* Al4 Ga1 In1 P6 (P3m1), neutral Al monovacancy (V_Al) (site 4 of 4), vs. pure elements, 48 atoms/cell: r²SCAN+D4 energy of formation 5.16 eV
* hcp silver (P6_3/mmc): rev-vdW-DF2 electronic DOS in a window of about ±0.4 eV centered on the Fermi energy 0.282 states/eV per atom
* Pt6Ag5 (C2/m), (100) surface, 14.7 Å film: r²SCAN+SOC work function Φ 5.22 eV
* C40 TaGe2 (P6422): DFT-PBEsol atomic volume 15.8 Å³ per atom [lab value: volume = 15.79 Å³/atom (diffraction)]
* Cu5 Ga2 Mg1 (P4/mmm), neutral Cu monovacancy (V_Cu) (14-fold site), vs. pure elements, 32 atoms/cell: hybrid DFT (HSE06) (remark: doubtful: it includes the strain energy of another functional's geometry) energy of formation 0.46 eV
* Mo6 Nb1 Ta5 (Immm), (001) surface, 6.8 Å thin film: hybrid DFT (HSE06) (remark: doubtful: it includes the strain energy of another functional's geometry) E_surf 3.13 J/m2
* epsilon-FeSi-type nickel monosilicide, Cu atom occupying a Si lattice site (Cu_Si), 1 in every 16 substituted: DFT-PBEsol substitution energy E_sub -0.86 eV
* TaCo2Ni, (100) film, about 9 Å thick, with Ir for the outermost Co: HISS (remark: doubtful) work function Φ 4.74 eV
* Au1 P8 Pd3 (R-3), S atom occupying a P lattice site (S_P) (next to 1 P and 3 Pd), x_S = 6.25%: hybrid DFT (HSE06) electronic DOS in a window of about ±0.4 eV centered on the Fermi energy 0.315 states/eV per atom
* Hf1 Ni1 Si3 Ti1 (Amm2): MACE-MPA-0 (machine-learned potential) atomic volume 14.9 Å³ per atom
* CsAsH2 (Cm), (010) surface, 5.9 Å film: DFT (r2SCAN) E_vac − E_CBM 1.27 eV
* Al1 As4 Ga1 In3 P1 (C2): MACE-MPA-0 (machine-learned potential) G_VRH 25.93 GPa, Hill Young's modulus E_H 68.07 GPa, Γ-point frequency of the computational cell's topmost phonon branch 360.5 cm-1, mixing energy relative to In3Al2PAs4 and In3Ga2PAs4 in the Imm2 structure 0.990 meV atom⁻¹, ν_H 0.313, estimated Vickers hardness (empirical correlation) 3.915 GPa
* Ta4In (I4/m), (001) surface, 5.2 Å film: r²SCAN+SOC work function Φ 3.69 eV
* Al5 S8 Zn1 (F-43m), Se atom occupying a S lattice site (Se_S) (next to 3 Al and 1 Zn), 1 in every 32 substituted: hybrid DFT (HSE06) (remark: doubtful) electronic DOS in a window of about ±0.4 eV centered on the Fermi energy 0.144 states/eV per atom
* Ni1 O2 Te1 (R-3m), neutral Te antisite on the Ni site (Te_Ni), 32-site supercell: r²SCAN+rVV10 (remark: doubtful) total spin moment m_s of the cell 1.927 μB
* Hf2Nb2Zn (I4/mmm), (110) surface, 9.4 Å film: vdW-DF-C09 electronic DOS in a window of about ±0.2 eV centered on the Fermi energy 1.005 states/eV per atom
* In1 Pd4 Sb3 (Imm2), (010) surface, 16.8 Å thin film: r²SCAN+SOC work function Φ 4.88 eV
* Mg3 S2 Se1 (Immm), (100) surface, 7.4 Å thin film: DFT (r2SCAN) E_vac − E_CBM 3.18 eV
* Ag1 Hf1 Nb1 (P4/nmm): r²SCAN+SOC electronic DOS in a window of about ±0.2 eV centered on the Fermi energy 0.767 states/eV per atom
* orthorhombic calcium titanate (Pnma): DFT (LDA) calculated widest gap in the density of states around E_F 2.328 eV, calculated electronic gap between occupied and empty levels 2.328 eV [lab value: band gap = 3.6 eV (approximate)]
* Au3 In2 Pd6 Sb1 (Immm), (001) surface, 6.4 Å thin film: EV93 work function Φ 3.95 eV
* In2 Ir1 Sr1 (Cmcm), (001) surface, 16.1 Å thin film: MACE-MPA-0 (machine-learned potential) E_surf 0.75 J/m2
* Al2 As7 B3 Ga2 (I-4m2): PET-OMat-S (machine-learned potential) G_VRH 52.41 GPa, Hill Young's modulus E_H 130.2 GPa, elastic modulus C11 156.6 GPa, elastic modulus C12 30.95 GPa, elastic modulus C13 58.94 GPa, elastic modulus C33 148.2 GPa
* Ni1 P1 Rh1 (P-62m): HSE03 electronic DOS in a window of about ±0.2 eV centered on the Fermi energy 0.317 states/eV per atom